Simulation summary

Task: estimate the r²SCAN+rVV10 result for KSc$_{2}$Sb$_{2}$ [I4/mmm, tetragonal].
Answer: mean atomic volume 33.0 Å³ per atom

When ZnV2O6 (C2/m) is measured, the band gap is 2.09 eV (powder, diffuse reflectance).
Task: estimate the DD-RSH-CAM with spin-orbit coupling result for ZnV2O6 [Cmce].
Answer: calculated energy gap 5.60 eV

Q: What does the study of doping limits (r²SCAN+rVV10, against HSE06's band edges) give for Na$_{4}$P$_{2}$Se$_{6}$ [P$\bar{1}$, triclinic]?
A: The p-type pinning energy relative to the VBM is 0.92 eV, the n-type Fermi-level pinning position below the conduction band edge is 0.82 eV and the lesser of the p-type doping limit above E$_{V}$ and the n-type doping limit below E$_{C}$ is 0.82 eV.

Task: estimate the r²SCAN+D4 result for Ge$_{3}$I$_{4}$Br$_{2}$ [C2/m, monoclinic].
Answer: mean atomic volume 34.5 Å³ per atom

Q: What does DFT (r2SCAN) give for the (0001) facet of CsTl$_{2}$Bi$_{2}$Ta$_{3}$O$_{12}$ [R$\bar{3}$m, rhombohedral]?
A: The surface energy σ is 0.05 J/m^2.

Task: estimate the DFT (r2SCAN) result for a neutral Al vacancy in W2AlB2 [P4/mbm].
Answer: change in total supercell magnetisation on introducing a vacancy 0.00 μ_B

Q: What does DFT (PBEsol) give for TlLa$_{2}$O$_{2}$ [I4/mmm, tetragonal]?
A: The density is 7.47 g/cm^3, the energy relative to competing phases is 13 meV/atom and the N(E$_{F}$) is 0.25 per eV per atom.

Task: estimate the r²SCANh result for RuSn [P213].
Answer: calculated energy gap 0.45 eV

Q: What does GW (G0W0 from r²SCAN) give for Y7Bi3O10Cl10 [Pm] (start: r²SCAN)?
A: The calculated energy gap is 5.71 eV.

Task: estimate the DFT (r2SCAN) result for BaPt [P6$_{3}$/mmc, hexagonal].
Answer: net spin moment 0.00 μ_B/atom

Q: What does r²SCAN+rVV10 give for NaPrO$_{2}$ [I4$_{1}$/amd, tetragonal]?
A: The mean atomic volume is 15.7 Å³ per atom.

Q: What does DFT (r2SCAN) give for Mo2COS [Cmcm]?
A: The density is 6.09 g/cm^3, the energy relative to competing phases is 628 meV/atom, the E$_{coh}$ per atom is 5.28 eV/atom and the N(E$_{F}$) is 0.66 per eV per atom.

Task: estimate the r²SCAN+U result for the (112) surface of PtMoO4 [I-4] (on: cation).
Answer: energy change upon H$_{2}$O adsorption on a metal or metalloid ion -1.86 eV, energy change upon NH$_{3}$ adsorption on a metal or metalloid ion -2.68 eV and relative energy of adsorption ΔE$_{ad}$(H$_{2}$O) − ΔE$_{ad}$(NH$_{3}$) at a surface metal or metalloid ion 0.82 eV

Task: estimate the DFT (PBEsol) result for HfCu6Ga2Al2Ge2 [Immm].
Answer: B$_{0}$ 128 GPa

Task: estimate the DFT (r2SCAN) result for TbY$_{2}$Ni$_{6}$B$_{6}$C$_{3}$ [I4/mmm, tetragonal].
Answer: E$_{form}$ -0.56 eV/atom

Task: estimate the DFT (r2SCAN) result for CoPt$_{4}$ [I4/mmm, tetragonal].
Answer: mean atomic volume 14.5 Å³ per atom

Task: estimate the DFT (r2SCAN) result for the (111) surface of CoNi2Al3Si4 [I4/mmm] (no spin).
Answer: vacuum work function 4.46 eV

Q: What does HSE06+D3 give for BSe [P$\bar{3}$m1, trigonal]?
A: The calculated energy gap is 2.49 eV.

Q: What does DFT (r2SCAN) give for CsLa$_{3}$Ni$_{8}$Ge$_{8}$ [P2/c, monoclinic]?
A: The E$_{form}$ is -0.57 eV/atom.

Q: What does r²SCAN+rVV10 give for BC$_{9}$N$_{2}$ [Cm, monoclinic]?
A: The E$_{form}$ is -0.11 eV/atom.

Q: What does r²SCAN+rVV10 give for ScZr$_{3}$C$_{3}$ [C2/m, monoclinic]?
A: The E$_{form}$ is -0.91 eV/atom.

Q: What does hybrid DFT (HSE06) give for NaLa2Sb3O11 [Pn-3]?
A: The calculated energy gap is 2.69 eV.

Q: What does hybrid DFT (HSE06) give for Cs3BiV2O8 [P-3m1]?
A: The calculated E$_{g}$ (direct) is 4.77 eV and the calculated band gap including spin-orbit coupling is 4.10 eV.

Task: estimate the DFT (r2SCAN) result for PdHg$_{2}$ [P4/mmm, tetragonal].
Answer: shear modulus of elasticity 24 GPa and Young's modulus 65 GPa